DFT results

formula; symmetry; system; method; remark; result; lab value
CdHgSe2; P-4m2; -; PBEsol; doubtful: two programs disagree under PBEsol; "mean κ_lat (T = 300 K) 1.727 W m⁻¹ K⁻¹; κ_L perpendicular to c at 300 K 1.824 W m⁻¹ K⁻¹; κ_ph ∥ c at 300 K 1.533 W m⁻¹ K⁻¹; directionally averaged lattice thermal conductivity at 300 K without isotope scattering 1.739 W m⁻¹ K⁻¹"; -
ZrSnO4; Cmmm, #65; superlattice with 1/1 periodicity; PET-MAD-S 1.6 (machine-learned potential); -; "mean κ_lat (T = 300 K) 29.64 W m⁻¹ K⁻¹; directionally averaged lattice thermal conductivity at 300 K without isotope scattering 30.54 W m⁻¹ K⁻¹"; -
Rb2Li2SSe; P4mm; -; r2SCAN; -; "mean κ_lat (T = 300 K) 1.809 W m⁻¹ K⁻¹; κ_L perpendicular to c at 300 K 2.081 W m⁻¹ K⁻¹; κ_ph ∥ c at 300 K 1.265 W m⁻¹ K⁻¹; directionally averaged lattice thermal conductivity at 300 K without isotope scattering 1.825 W m⁻¹ K⁻¹"; -
hexagonal CdSe; -; -; PBEsol; -; "mean κ_lat (T = 300 K) 7.878 W m⁻¹ K⁻¹; κ_L perpendicular to c at 300 K 7.650 W m⁻¹ K⁻¹; κ_ph ∥ c at 300 K 8.332 W m⁻¹ K⁻¹; directionally averaged lattice thermal conductivity at 300 K without isotope scattering 8.091 W m⁻¹ K⁻¹"; thermal conductivity = 7.498 W/(m K) (295 K, photopyroelectric diffusivity and effusivity), thermal conductivity = 6.2 W/(m K) (hexagonal, point group 6mm, single crystal, in the basal plane, 293 K), thermal conductivity = 6.9 W/(m K) (hexagonal, single crystal, along c)
ordered In0.5Al0.5N; P3m1, #156; +1% [0001] uniaxial strain; PET-MAD-S 1.6 (machine-learned potential); -; "mean κ_lat (T = 300 K) 98.17 W m⁻¹ K⁻¹; κ_L perpendicular to c at 300 K 106.8 W m⁻¹ K⁻¹; κ_ph ∥ c at 300 K 81.01 W m⁻¹ K⁻¹; directionally averaged lattice thermal conductivity at 300 K without isotope scattering 99.21 W m⁻¹ K⁻¹"; -
MgZnSe2; R3m; +3% biaxial strain in the (0001) plane; r2SCAN; -; "mean κ_lat (T = 300 K) 9.196 W m⁻¹ K⁻¹; κ_L perpendicular to c at 300 K 9.538 W m⁻¹ K⁻¹; κ_ph ∥ c at 300 K 8.511 W m⁻¹ K⁻¹; directionally averaged lattice thermal conductivity at 300 K without isotope scattering 9.581 W m⁻¹ K⁻¹"; -
CuAu-ordered Ga0.5Al0.5N; -; -; PBEsol; doubtful: two programs disagree under PBEsol; "mean κ_lat (T = 300 K) 132.7 W m⁻¹ K⁻¹; κ_ph ∥ c at 300 K 106.7 W m⁻¹ K⁻¹"; -
anatase TiO2; I4_1/amd, #141; -; PET-OMAD-S (machine-learned potential); -; "mean κ_lat (T = 300 K) 8.259 W m⁻¹ K⁻¹; κ_L perpendicular to c at 300 K 9.884 W m⁻¹ K⁻¹; κ_ph ∥ c at 300 K 5.008 W m⁻¹ K⁻¹; directionally averaged lattice thermal conductivity at 300 K without isotope scattering 8.279 W m⁻¹ K⁻¹"; "TiO2 (I41/amd): thermal conductivity = 13.9 W/(m K) (film, 345 nm, in the basal plane, 295 K, beam-offset time-domain thermoreflectance), thermal conductivity = 4.3 W/(m K) (film, 345 nm, along c, 295 K, time-domain thermoreflectance); TiO2 (anatase, I41/amd): thermal conductivity = 5.7 W/(m K) (300 nm polycrystalline sputtered film, through-thickness, electrical conductivity below 3 S/m, pulsed light heating thermoreflectance)"
ordered Cd0.75Hg0.25S0.5Te0.5; R3m, #160; -; PBEsol; doubtful; "mean κ_lat (T = 300 K) 1.230 W m⁻¹ K⁻¹; κ_ph ∥ c at 300 K 0.596 W m⁻¹ K⁻¹; directionally averaged lattice thermal conductivity at 300 K without isotope scattering 1.242 W m⁻¹ K⁻¹"; -
In2Ga2P3As; Cmm2; -; PET-OMAD-S (machine-learned potential); -; "mean κ_lat (T = 300 K) 24.94 W m⁻¹ K⁻¹; directionally averaged lattice thermal conductivity at 300 K without isotope scattering 25.19 W m⁻¹ K⁻¹"; -
ordered Al0.125Ga0.875N; P3m1, #156; -; PBEsol; -; "mean κ_lat (T = 300 K) 128.5 W m⁻¹ K⁻¹; κ_L perpendicular to c at 300 K 127.2 W m⁻¹ K⁻¹; κ_ph ∥ c at 300 K 131.1 W m⁻¹ K⁻¹; directionally averaged lattice thermal conductivity at 300 K without isotope scattering 138.7 W m⁻¹ K⁻¹"; -
chalcopyrite AgAlS2; -; -; PET-MAD-S 1.6 (machine-learned potential); -; "mean κ_lat (T = 300 K) 1.321 W m⁻¹ K⁻¹; κ_L perpendicular to c at 300 K 1.400 W m⁻¹ K⁻¹; κ_ph ∥ c at 300 K 1.163 W m⁻¹ K⁻¹; directionally averaged lattice thermal conductivity at 300 K without isotope scattering 1.326 W m⁻¹ K⁻¹"; -
rhombohedral Al4C3; -; +2% biaxial strain parallel to (10-10); PET-OMAD-S (machine-learned potential); -; "mean κ_lat (T = 300 K) 17.22 W m⁻¹ K⁻¹; κ_L perpendicular to c at 300 K 18.31 W m⁻¹ K⁻¹; κ_ph ∥ c at 300 K 15.02 W m⁻¹ K⁻¹; directionally averaged lattice thermal conductivity at 300 K without isotope scattering 17.26 W m⁻¹ K⁻¹"; -
ZnSnP2; P-4m2, #115; +0.8% biaxial strain parallel to (001); r2SCAN; -; "mean κ_lat (T = 300 K) 43.68 W m⁻¹ K⁻¹; κ_L perpendicular to c at 300 K 45.07 W m⁻¹ K⁻¹; κ_ph ∥ c at 300 K 40.89 W m⁻¹ K⁻¹; directionally averaged lattice thermal conductivity at 300 K without isotope scattering 51.53 W m⁻¹ K⁻¹"; unstrained ZnSnP2 (I-42d): thermal conductivity = 4.2 W/(m K) (polycrystal, 300 K, flash thermal diffusivity)
ZrO2; P42/nmc; -; PBEsol; -; "mean κ_lat (T = 300 K) 5.484 W m⁻¹ K⁻¹; κ_L perpendicular to c at 300 K 6.082 W m⁻¹ K⁻¹; κ_ph ∥ c at 300 K 4.289 W m⁻¹ K⁻¹; directionally averaged lattice thermal conductivity at 300 K without isotope scattering 5.504 W m⁻¹ K⁻¹"; thermal conductivity = 2.5 W/(m K) (tetragonal, ceramic, 293 K, Y2O3-stabilised (Y-TZP)), thermal conductivity = 3 W/(m K) (tetragonal, ceramic, yttria-stabilised (Y-TZP))
hexagonal ZnSe; -; -; PBEsol; -; "mean κ_lat (T = 300 K) 17.28 W m⁻¹ K⁻¹; κ_L perpendicular to c at 300 K 17.08 W m⁻¹ K⁻¹; κ_ph ∥ c at 300 K 17.69 W m⁻¹ K⁻¹; directionally averaged lattice thermal conductivity at 300 K without isotope scattering 18.06 W m⁻¹ K⁻¹"; ZnSe (F-43m): thermal conductivity = 18 W/(m K) (polycrystal, CVD), thermal conductivity = 0.19 W/(cm K) (298 K), thermal conductivity = 18 W/(m K) (300 K, CVD material)
CaO2; C2/c; -; PET-MAD-S 1.6 (machine-learned potential); -; "mean κ_lat (T = 300 K) 13.05 W m⁻¹ K⁻¹; directionally averaged lattice thermal conductivity at 300 K without isotope scattering 13.25 W m⁻¹ K⁻¹"; -
antifluorite K2O; -; -; PET-OMAD-S (machine-learned potential); -; "mean κ_lat (T = 300 K) 2.942 W m⁻¹ K⁻¹; directionally averaged lattice thermal conductivity at 300 K without isotope scattering 2.950 W m⁻¹ K⁻¹"; -
ordered BeS0.5Se0.5; I-42d, #122; +0.8% [100] uniaxial strain; PET-OMAD-S+D3(BJ) (machine-learned potential); -; "mean κ_lat (T = 300 K) 65.11 W m⁻¹ K⁻¹; κ_L perpendicular to c at 300 K 64.88 W m⁻¹ K⁻¹; κ_ph ∥ c at 300 K 65.56 W m⁻¹ K⁻¹; directionally averaged lattice thermal conductivity at 300 K without isotope scattering 85.30 W m⁻¹ K⁻¹"; -
ordered ZnS0.5Se0.5; P3m1, #156; at a pressure of 4 GPa; PET-MAD-S 1.6+D3(BJ) (machine-learned potential); -; "mean κ_lat (T = 300 K) 19.13 W m⁻¹ K⁻¹; κ_L perpendicular to c at 300 K 20.16 W m⁻¹ K⁻¹; κ_ph ∥ c at 300 K 17.06 W m⁻¹ K⁻¹; directionally averaged lattice thermal conductivity at 300 K without isotope scattering 20.13 W m⁻¹ K⁻¹"; -
half-Heusler NbFeSb; -; -; PET-MAD-S 1.6 (machine-learned potential); -; "mean κ_lat (T = 300 K) 28.12 W m⁻¹ K⁻¹; directionally averaged lattice thermal conductivity at 300 K without isotope scattering 28.43 W m⁻¹ K⁻¹"; thermal conductivity = 17 W/(m K) (polycrystal, 295 K)
Sn; C2/m, #12; -; PET-OMAD-S (machine-learned potential); "metallic, and in good metals electrons carry most of the heat; the lattice part leaves out scattering by electrons, so may be too high"; "mean κ_lat (T = 300 K) 2.869 W m⁻¹ K⁻¹; directionally averaged lattice thermal conductivity at 300 K without isotope scattering 2.906 W m⁻¹ K⁻¹"; Sn (I41/amd): thermal conductivity = 0.666 W/(cm K) (300 K, high-purity)
AlBP2; P-4m2; -; PET-MAD-S 1.6 (machine-learned potential); -; "mean κ_lat (T = 300 K) 103.7 W m⁻¹ K⁻¹; κ_L perpendicular to c at 300 K 109.9 W m⁻¹ K⁻¹; κ_ph ∥ c at 300 K 91.15 W m⁻¹ K⁻¹; directionally averaged lattice thermal conductivity at 300 K without isotope scattering 105.4 W m⁻¹ K⁻¹"; -
ZnGeO3; R32, #155; -; PET-OMAD-S (machine-learned potential); -; "mean κ_lat (T = 300 K) 6.133 W m⁻¹ K⁻¹; κ_L perpendicular to c at 300 K 5.388 W m⁻¹ K⁻¹; κ_ph ∥ c at 300 K 7.622 W m⁻¹ K⁻¹; directionally averaged lattice thermal conductivity at 300 K without isotope scattering 6.226 W m⁻¹ K⁻¹"; -
LiBeP; P4/nmm, #129; -0.75% [001] uniaxial strain; PET-OMAD-S (machine-learned potential); -; "mean κ_lat (T = 300 K) 10.71 W m⁻¹ K⁻¹; κ_L perpendicular to c at 300 K 12.96 W m⁻¹ K⁻¹; κ_ph ∥ c at 300 K 6.223 W m⁻¹ K⁻¹; directionally averaged lattice thermal conductivity at 300 K without isotope scattering 10.84 W m⁻¹ K⁻¹"; -
KScO2; P4/nmm; -; PET-OMAD-S (machine-learned potential); -; "mean κ_lat (T = 300 K) 4.913 W m⁻¹ K⁻¹; κ_L perpendicular to c at 300 K 6.030 W m⁻¹ K⁻¹; κ_ph ∥ c at 300 K 2.678 W m⁻¹ K⁻¹; directionally averaged lattice thermal conductivity at 300 K without isotope scattering 4.930 W m⁻¹ K⁻¹"; -
Mg3ZnO4; C2/m; at 6 GPa; r2SCAN; -; "mean κ_lat (T = 300 K) 19.39 W m⁻¹ K⁻¹; directionally averaged lattice thermal conductivity at 300 K without isotope scattering 20.52 W m⁻¹ K⁻¹"; -
AlBN2; Pmn2_1, #31; at a pressure of 8 GPa; PET-OMat-S (machine-learned potential); -; "mean κ_lat (T = 300 K) 79.22 W m⁻¹ K⁻¹; directionally averaged lattice thermal conductivity at 300 K without isotope scattering 81.07 W m⁻¹ K⁻¹"; -
NaCl-type BaTe; -; -; PBEsol; -; "mean κ_lat (T = 300 K) 7.979 W m⁻¹ K⁻¹; directionally averaged lattice thermal conductivity at 300 K without isotope scattering 8.199 W m⁻¹ K⁻¹"; -
ordered CdSe0.5S0.5; P3m1, #156; superlattice with 2/2 periodicity; PBEsol; -; "mean κ_lat (T = 300 K) 6.753 W m⁻¹ K⁻¹; κ_L perpendicular to c at 300 K 7.088 W m⁻¹ K⁻¹; κ_ph ∥ c at 300 K 6.084 W m⁻¹ K⁻¹; directionally averaged lattice thermal conductivity at 300 K without isotope scattering 6.947 W m⁻¹ K⁻¹"; -
zinc-blende MgSe; -; -; PET-MAD-S 1.6 (machine-learned potential); -; "mean κ_lat (T = 300 K) 24.23 W m⁻¹ K⁻¹; directionally averaged lattice thermal conductivity at 300 K without isotope scattering 27.04 W m⁻¹ K⁻¹"; -
ordered Mg0.6Zn0.4O; R-3m, #166; at a pressure of 6 GPa; r2SCAN; -; "mean κ_lat (T = 300 K) 14.32 W m⁻¹ K⁻¹; κ_L perpendicular to c at 300 K 16.66 W m⁻¹ K⁻¹; κ_ph ∥ c at 300 K 9.630 W m⁻¹ K⁻¹; directionally averaged lattice thermal conductivity at 300 K without isotope scattering 14.88 W m⁻¹ K⁻¹"; -